When MnSbO$_{2}$I [P2$_{1}$/m] (in the CdSbO$_{2}$I lattice) is calculated with AM05+U, the net magnetization is 1.00 μB/atom.
When sodium nickel oxide [P2$_{1}$/c] (+1.5% shear, axes [100] and [010]) is calculated with HSE, the net magnetization is 0.25 μB/atom.
We ran OFR2 on In$_{2}$MnCuF$_{6}$ [Fm$\bar{3}$m] and found that its net magnetization is 0.40 μB/atom.
We ran optB88-vdW on Hf3V3C5N [P4/mmm] (remark: doubtful) and found that its net magnetization is 0.06 μB/atom.
We ran mBJ on MgVO2 [C2/m] (+2% uniaxial strain along [100]) and found that its net magnetization is 0.00 μB/atom.
We ran r2SCAN50 on KFeI4 [P-4] and found that its net magnetization is 0.00 μB/atom.
We ran HSE on ruthenium(III) bromide [C2/m] and found that its net magnetization is 0.25 μB/atom.
We ran r2SCAN+SOC on Co2Fe3 [C2/m] (+2.4% biaxial strain in the (001) plane) and found that its net magnetization is 2.41 μB/atom.
We ran SOGGA on CoNbO3 [R-3] and found that its net magnetization is 0.00 μB/atom.
When iron tetrafluoride [Cmmm] ([100] axis strained uniaxially by -0.75%) is calculated with HSE (remark: not the ground state), the net magnetization is 0.00 μB/atom.
When Hf$_{2}$Mn$_{3}$Ir [R$\bar{3}$m] (-3% (11$\bar{2}$0) biaxial strain) is calculated with WC (remark: not the ground state), the net magnetization is 0.81 μB/atom.
When La$_{3}$EuPo$_{4}$ [Pm$\bar{3}$m] is calculated with r²SCAN, the net magnetization is 0.91 μB/atom.
When brannerite-type copper metavanadate [C2/m] is calculated with r²SCAN, the net magnetization is 0.11 μB/atom.
In the lab, unstrained Ni0.5Pt0.5 (alloy, Fm-3m) shows a saturation moment per atom of 0.22 μB (average moment per atom). We ran LDA on NiPt [P4/mmm] (in the RuPt lattice) and found that its net magnetization is 0.52 μB/atom.
When Mn6ZnGaSn4 [P6/mmm] is calculated with GGA-PBEsol, the net magnetization is 1.16 μB/atom.
When Mn2BiS [R-3m] is calculated with HSE, the net magnetization is 2.34 μB/atom.
When PdNi$_{2}$Al [P4/mmm] (-1.5% [001] uniaxial strain, lateral dimensions fixed) is calculated with rSCAN, the net magnetization is 0.20 μB/atom.
We ran r²SCAN on BaMo$_{2}$O$_{4}$ [Imma] and found that its net magnetization is 0.00 μB/atom.
When Sr$_{2}$CrTaO$_{6}$ [I4/m] is calculated with mBJ (remark: not the ground state), the net magnetization is 0.30 μB/atom.
We ran rVV10+SOC on CuBrCl [P2$_{1}$/m] (in the AgBrCl lattice) and found that its net magnetization is 0.28 μB/atom.
When IrAsO$_{4}$ [I4$_{1}$md] is calculated with HSE, the net magnetization is 0.00 μB/atom.
When BaFeRuO$_{6}$ [P312] is calculated with r2SCAN+SOC, the net magnetization is 0.66 μB/atom.
When unstrained FePd3 (Cu3Au type, Pm-3m) is measured, the saturation moment per atom is 1.06 μB (300 K). When L12 FePd$_{3}$ (+3% (110) biaxial strain) is calculated with r²SCAN, the net magnetization is 1.11 μB/atom.
We ran r2SCAN+SOC on CaFe$_{2}$Al$_{3}$ [P4/mmm] and found that its net magnetization is 0.76 μB/atom.
We ran GGA-PBEsol on TiFeNiAl [F$\bar{4}$3m] and found that its net magnetization is 0.05 μB/atom.
In the lab, unstrained Mn3Ge (D0_22, I4/mmm) shows a saturation moment per atom of 0.23 μB (298 K, composition Mn3.4Ge). When L12 Mn$_{3}$Ge (-2% (001) biaxial strain) is calculated with HSE, the net magnetization is 3.20 μB/atom.
We ran HSEsol on Ba$_{3}$NiO$_{4}$ [R$\bar{3}$c] ([11$\bar{2}$0] axis strained uniaxially by +2.4%) and found that its net magnetization is 0.25 μB/atom.
When Cd$_{3}$Mn$_{3}$S$_{2}$Se$_{4}$ [P$\bar{3}$m1] is calculated with LDA (remark: not the ground state), the net magnetization is 1.16 μB/atom.
When MnPtH$_{6}$ [R$\bar{3}$] is calculated with HSE, the net magnetization is 0.00 μB/atom.
Experimentally, Mn2Sn (P63/mmc) has a saturation moment per atom of 0.9 μB. We ran r²SCAN on Mn2Sn [P4/nmm] and found that its net magnetization is 2.55 μB/atom.
When L21 GdPd$_{2}$In (+2% (001) biaxial strain) is calculated with GGA-PBEsol, the net magnetization is 1.79 μB/atom.
When CaCoS$_{2}$O$_{8}$ [C2/m] is calculated with HISS, the net magnetization is 0.25 μB/atom.